First-principles data

Q: What does DFT-PBEsol give for InGaNSb (space group R3m) (remark: doubtful)?
A: The electrical resistivity at 300 K is 47.3 μΩ cm.

Task: estimate the PBEsol+D3 result for rutile MgF2 (space group P42/mnm).
Answer: effective mass of electrons 0.52 m₀

Task: estimate the PW91 result for L12 scandium trialuminide (remark: doubtful).
Answer: Fermi velocity averaged over the Fermi surface 7.265 10⁵ m/s

Q: What does PET-OMAD-S (machine-learned potential) give for Cd3CaO4 (space group Pm-3m)?
A: The B_0 is 130 GPa.

Experiment gives Cu3Pd (Pm-3m) a = 3.662 Å (α', ordered Cu3Au type).
Q: What does DFT-PBEsol give for L12 Cu3Pd (space group Pm-3m)?
A: The unit-cell edge length a is 3.654 Å, the mass per unit volume is 10.11 g/cm3, the average distance from each atom to its closest neighbor is 2.584 Å, the shortest Cu–X distance (X in the first shell) is 2.584 Å and the longest Cu bond length in the first coordination shell is 2.584 Å.

Task: estimate the DFT-PBEsol result for Mo2W (space group I4/mmm).
Answer: phonon-limited basal-plane resistivity at 300 K 5.683 μΩ cm, ρ_ph(300 K) along c 5.808 μΩ cm, λ 0.377 and electron MFP at 300 K 13.32 nm

Q: What does DFT-PBEsol give for AlGaSb2 (space group P-4m2) (biaxially strained by -1.2% in the (001) plane)?
A: The atomic volume is 28.4 Å³/atom.

Task: estimate the DFT-r2SCAN result for Sn2CaSb2 (space group P-3m1) (cell parameters taken from CaZn2Sb2).
Answer: ρλ figure of merit for c-axis transport 13.12 10⁻¹⁶ Ω m²

Task: estimate the WC result for marcasite-type FeSe2 (space group Pnnm) (-1.2% biaxial strain in the (100) plane).
Answer: strain energy 4.550 meV atom⁻¹ and average of the two in-plane principal stresses (tension taken as positive) -3.786 GPa

Q: What does DFT (LDA) give for indium(I) iodide (space group Cmcm)?
A: The effective mass of electrons is 0.16 m₀.

In the lab, unstrained ZnS (zincblende, F-43m) shows an electron mass of 0.3 m_e (298 K).
Q: What does optB88-vdW give for zinc-blende ZnS (space group F-43m) (-3% biaxial strain in the (001) plane)?
A: The effective mass of electrons is 0.17 m₀.

In the lab, unstrained Ge (Fd-3m) shows a volume of 22.64 Å³/atom (298 K, diffraction).
Q: What does DFT-PBEsol give for diamond-cubic Ge (space group Fd-3m) (-1.5% biaxial strain in the (001) plane)?
A: The atomic volume is 22.4 Å³/atom.

Task: estimate the DFT-r2SCAN result for niccolite (nickel arsenide).
Answer: density of states within about 0.2 eV of the Fermi energy 0.471 states/eV per atom, Fermi velocity averaged over the Fermi surface 6.352 10⁵ m/s, direction-averaged ω_p 6.694 eV, ab-plane unscreened plasma frequency 6.576 eV, c-axis Drude plasma frequency 6.924 eV and direction-averaged ρλ 8.473 10⁻¹⁶ Ω m²

Q: What does DFT-PBEsol give for CuRh3 (space group P-6m2)?
A: The mass per unit volume is 11.76 g/cm3, the average distance from each atom to its closest neighbor is 2.624 Å, the unit-cell edge length a is 2.659 Å, the c is 8.582 Å and the average distance from the Rh site to its 12 nearest neighbors is 2.653 Å.

Task: estimate the DFT-PBE result for O3-RhNaO2.
Answer: effective mass of electrons 0.87 m₀

Task: estimate the PET-OMAD-S (machine-learned potential) result for SnSiO4 (space group I41md) (remark: doubtful: the cell and its end members may not have kept one structure).
Answer: formation energy referenced to the P42/mnm phases of SnO2 and SiO2 124.8 meV atom⁻¹

When ZnSe (F-43m) is measured, the bulk modulus is 62.4 GPa.
Task: estimate the DFT-PBEsol result for cubic zinc selenide.
Answer: B_0 65 GPa

In experiments on Sr (Fm-3m), the C11 is 17 GPa (from measured phonon spectra) and the C12 is 12.04 GPa (from measured phonon spectra).
Task: estimate the DFT-PBEsol result for face-centered cubic strontium.
Answer: stiffness matrix element C11 15.04 GPa and stiffness matrix element C12 11.00 GPa

Q: What does DFT-r2SCAN give for B2 CoAl (space group Pm-3m)?
A: The density of states within about 0.2 eV of the Fermi energy is 0.362 states/eV per atom, the Fermi velocity averaged over the Fermi surface is 3.212 10⁵ m/s, the direction-averaged ω_p is 3.802 eV and the direction-averaged ρλ is 19.63 10⁻¹⁶ Ω m².

Measurements on unstrained Mg2Si (Fm-3m) find a = 6.338 Å (300 K) and a density of 1.94 g/cm³ (300 K).
Q: What does DFT-PBEsol give for magnesium silicide (space group Fm-3m) (under uniaxial strain of -1.6% in the [111] direction)?
A: The unit-cell edge length a is 6.303 Å, the mass per unit volume is 2.035 g/cm3, the average distance from each atom to its closest neighbor is 2.702 Å, the shortest Mg–X distance (X in the first shell) is 2.702 Å, the longest Mg bond length in the first coordination shell is 2.738 Å and the average transverse strain is 0.322 %.

Q: What does PET-OMAD-S (machine-learned potential) give for dinickel boride (space group I4/mcm) (remark: without LO-TO splitting)?
A: The highest phonon wavenumber at q = 0 (without LO–TO splitting) is 494 cm-1.

Measurements on Cs2SnCl6 (Fm-3m) find a band gap of 3.9 eV (vacancy-ordered double perovskite).
Task: estimate the optB88-vdW result for vacancy-ordered double perovskite cesium tin(IV) chloride.
Answer: calculated band gap E_g 2.12 eV

Task: estimate the DFT-PBEsol result for Al2PAs (space group P3m1) (+1.2% biaxial strain in the (0001) plane).
Answer: atomic volume 22.0 Å³/atom

Experiment gives unstrained In (I4/mmm) a plasma energy of 10.9 eV (unrestricted Drude plus two-Lorentz fit).
Q: What does DFT-r2SCAN give for bct indium (biaxially strained by +1.5% in the (001) plane)?
A: The density of states within about 0.2 eV of the Fermi energy is 0.443 states/eV per atom, the Fermi velocity averaged over the Fermi surface is 15.57 10⁵ m/s, the direction-averaged ω_p is 10.80 eV, the ab-plane unscreened plasma frequency is 11.00 eV, the c-axis Drude plasma frequency is 10.38 eV and the direction-averaged ρλ is 7.048 10⁻¹⁶ Ω m².